WC gives a neutral vacant O site (next to 2 Zr) in Ba₂ZrTiO₆ [P4mm, no. 99] (simulation box of 30 atoms) (remark: doubtful) a net spin moment of the cell of 0.366 μB and a largest spin moment on one atom of 0.097 μB.
PET-MAD-S 1.6 (machine-learned potential) predicts that InGaAlBSb4 [Cm] has a bulk modulus of 54 GPa.
DFT (PBE) predicts that Cd4TeS3 [P-43m] has a calculated band gap of 0.7 eV.
DFT (PBEsol) predicts that a neutral As-on-Ge antisite defect (next to 6 Ge) in Ge₅As₃ [Pm3̄m, no. 221] (simulation box of 32 atoms) has a density of states within about 0.4 eV of the Fermi level of 0.431 states/eV per atom.
HSE06@PBE predicts that the (11-20) surface of wurtzite GaP [P63mc] (9.7 Å film) has an electron affinity of 3.6 eV. Measurements on GaP (cubic, F-43m) find an electron affinity of 4 eV.
DFT (PBE) gives LiBaPdH₃ [P6₃/mmc, no. 194] an elastic Debye temperature of 254.5 K.
vdW-DF-C09 gives a (111)-oriented L12 Ni₃Fe surface [Pm3̄m, no. 221] (4.1 Å thick) (remark: doubtful: it includes the strain energy of another functional's geometry) a surface energy of 2.8 J/m2.
r2SCAN+rVV10 gives Bi₄Sb₄S₆Te₅Se [Pm, no. 6] (remark: doubtful: it includes the strain energy of another functional's geometry) a formation energy of -0.3 eV/atom.
LAK predicts that a neutral S-on-P antisite defect in Au₃PS₃ [R3c, no. 161] (simulation box of 28 atoms) (remark: doubtful) has a net spin moment of the cell of 0.333 μB and a largest spin moment on one atom of 0.112 μB.
MACE-MPA-0+D3(BJ) (machine-learned potential) gives WMoSe₃Te [P2/m, no. 10] a shear modulus (Hill average) of 31.61 GPa and a Young's modulus (Hill average) of 80.18 GPa.
WC gives the (0001) surface of Al2S3 [R-3c] (8.2 Å film) an ionization energy of 7.3 eV.
DFT-LDA gives a sheet of 3R-MoTe2 [R3m] (4 layers) (remark: doubtful) an electron affinity of 4.3 eV. As measured, MoTe2 (P63/mmc) has an electron affinity of 4.14 eV (film, 5.6 nm, UPS valence edge combined with the Tauc gap).
DFT (PBEsol) gives a (010)-oriented Nb₂AsP surface [Pc, no. 7] (14.3 Å thick) (remark: doubtful: the gap is so narrow that the bands may be crossed or inverted) a calculated smallest direct gap of 0.084 eV.
DFT (PBE) predicts that a vanadium substitutional on Ti in ZrTiSi₂ [Pmn2₁, no. 31] (sublattice concentration 1/8) has a density of states within about 0.4 eV of the Fermi level of 0.409 states/eV per atom.
DFT (PBE) gives theta-Al₂O₃ a lattice constant a of 11.95 Å, a lattice constant b of 2.945 Å and a lattice constant c of 5.679 Å. In experiments on it, a = 11.854, b = 2.904, c = 5.622 Å (neutron powder diffraction, on the paper's own axes).
DFT (PBE) gives Al13Ge2P12As3 [P1] (far pair) a shortest distance between the two Ge atoms of 6.703 Å.
DFT (r2SCAN) gives a neutral Cu vacancy (site 2 of 2) in Cu2ZnSnS4 [I-4] (32-atom cell) a mean outward shift of the defect site's first shell of neighbours of -0.051 Å and a largest shift of a host atom of 0.075 Å.
DFT (PBEsol) predicts that a (010)-oriented WRuO₄ surface [Cmmm, no. 65] (13.7 Å thick) has a mean distance to the nearest neighbour of 1.948 Å, a distance between the film's outermost nuclei of 13.02 Å and a shortest distance between two atoms of 1.927 Å.
rVV10 predicts that a neutral Te-on-Sb antisite defect (site 2 of 2) in hexagonal GeSb₄Te₇ [P3̄m1, no. 164] (simulation box of 36 atoms) has a calculated gap between filled and empty levels of 0.000 eV.
MACE-MPA-0+D3(BJ) (machine-learned potential) gives a S substitutional on Se in β-InSe (sublattice concentration 1/16) a substitution energy of -0.2 eV.
hybrid DFT (HSE06) predicts that NaFeF3 [Cmcm] (remark: doubtful) has a calculated widest gap near the Fermi level of 3.404 eV.
MACE-MPA-0 (machine-learned potential) predicts that CdSnSi₂O₇ [C2, no. 5] has a volume of 12 Å³/atom.
DFT (PBE) predicts that ZrTiO4 [Pmn21] has a hole mass (harmonic mean over directions) of 2.082 m_e.
DFT-LDA predicts that a (100)-oriented CaZnBiF surface [P4/nmm, no. 129] (4.2 Å thick) has an ionization energy of 3.3 eV.